Calculated properties

- BiSCl (P3m1): rVV10 cell volume per atom 28 Å³ per atom [measured: BiSCl (Pnma): volume 25.33 Å³/atom (diffraction)]
- TaGe (P2$_1$3): HSE06 cell volume per atom 17 Å³ per atom
- theta-Al2O3 (C2/m): r2SCAN cell volume per atom 9 Å³ per atom [measured: volume 9.37 Å³/atom (diffraction)]
- ordered TcAs$_{1.5}$P$_{2.5}$ (P1): PET-OMat-S (machine-learned potential) cell volume per atom 17 Å³ per atom
- ilmenite-type ZnSiO$_3$, uniaxial [1-100] strain of -2.25%: MACE-MPA-0 (machine-learned potential) cell volume per atom 9 Å³ per atom [measured: unstrained ZnSiO3 (C2/c): volume 11.05 Å³/atom (diffraction)]
- zinc-blende CoN: PBEsol cell volume per atom 9 Å³ per atom
- Li3Ga (Fm-3m): LDA cell volume per atom 15 Å³ per atom
- MnGeO$_3$ ilmenite: rigid-ion Morse (force field) cell volume per atom 11 Å³ per atom [measured: MnGeO3 (Pbca): volume 12.20 Å³/atom (diffraction)]
- AgPtCu$_4$ (F-43m): PET-OMAD-S (machine-learned potential) cell volume per atom 13 Å³ per atom
- SrIrFeB$_2$ (I-4m2): r2SCAN+rVV10 cell volume per atom 15 Å³ per atom
- Cu$_2$MoBr$_6$ (R-3), -1.2% isotropic strain within the (0001) plane: r2SCAN+D3(BJ) cell volume per atom 25 Å³ per atom
- Pd$_3$In (R-3m): HSE12 cell volume per atom 16 Å³ per atom
- Ga5AlP4Sb2 (Pmm2), +1.5% biaxial strain in the (001) plane: HSE06 cell volume per atom 23 Å³ per atom
- Ba$_2$InBiO$_6$ (Fm-3m): r2SCAN cell volume per atom 15 Å³ per atom
- perovskite LaScO$_3$, uniaxial [010] strain of +1.2%: PET-MAD-S 1.6 (machine-learned potential) cell volume per atom 13 Å³ per atom [measured: unstrained LaScO3 (Pnma): volume 13.31 Å³/atom (diffraction)]
- Sc$_3$Co$_2$Ni (P4/mmm): HSE06 cell volume per atom 16 Å³ per atom